Simulation summary

compound, symmetry, case, functional, remark, result, experimental value
PbGe2, I41/amd, -, r2SCAN, -, density of states N(E) averaged over approximately EF ± 0.2 eV 0.144 states/eV per atom, -
BaCdSnO₄, Pmc2₁, -, r2SCAN+D3(BJ), doubtful: it includes the strain energy of another functional's geometry, enthalpy of mixing ΔH_mix from the Pbam end members Ba₂SnO₄ and Cd₂SnO₄ 31.88 meV atom⁻¹, -
Mn₄Pd, I4/mmm, -, PBEsol+SOC, not the ground state, net spin moment 0.5 μ_B/atom, -
AuCu2In, P4/mmm, -, PET-OMAD-S (machine-learned potential), -, lowest zone-center optical phonon frequency (negative if imaginary) 59.07 cm⁻¹, -
LiYPdPb, F-43m, -, PBE0, -, computed energy gap 1.0 eV, -
SnGeSi₄, Imm2, -, PBEsol, -, K0 77 GPa, -
Zn3CdIn2P2N8, P1, -, WC, doubtful: it includes the strain energy of another functional's geometry, enthalpy of mixing ΔH_mix from the Pmn21 end members Zn₂InPN₄ and Cd₂InPN₄ 12.63 meV atom⁻¹, -
KZn₂BSe₃Cl₂, R32, -, PBEsol, -, mh* (harmonic average over directions) 0.542 m_e, -
SiO₂, Ama2, -, HSE06, -, V/N 16 Å³ per atom, SiO2 (P3221): volume = 12.54 Å³/atom (diffraction)
beta-TeO₃, -, (112̄0) in-plane biaxial strain of -4.5%, PBEsol+D3(BJ), -, εs 14, -
Ti₄Ru₃Al, Pmmm, -, WC, doubtful: it includes the strain energy of another functional's geometry, E_f -0.6 eV per atom, -
Hf₃Sc₂Zn, P4/mmm, -, r2SCAN, -, density of states N(E) averaged over approximately EF ± 0.2 eV 1.100 states/eV per atom, -